Calculated properties

At the WC level, copper bismuthate (I4/mmm) (remark: doubtful) shows a density of states within about 0.2 eV of the Fermi energy of 0.197 states/eV per atom.
According to PBEsol, CrMoO6 (P4/mmm) has a net spin moment of 0.04 μ_B/atom.
According to PBEsol, KEuHfNbO6 (F-43m) has a cell parameter a of 8.086 Å, a mass per unit volume of 7.016 g/cc and an average nearest-neighbor distance of 2.165 Å.
According to PBE, rutile hafnium dioxide (-2% biaxial strain parallel to (001)) has an out-of-plane strain normal to (001) of 1.333 %.
At the PBEsol level, TiNi (P-6m2) (at 7.5 GPa) shows a volume of 12.5 Å³ per atom. In the lab, TiNi (P21/m) at ambient pressure shows a volume of 13.73 Å³/atom (diffraction).
At the SevenNet-0 (machine-learned potential) level, platinum (Fm-3m) shows a volume of 15.8 Å³ per atom. In experiments on it, the volume is 15.08 Å³/atom (diffraction).
At the PBEsol level, GeSi7C7Sn (P3m1) shows a volume of 12.0 Å³ per atom.
According to PBEsol, NbMoAl6 (Cmmm) has a formation energy per atom of -0.35 eV/atom.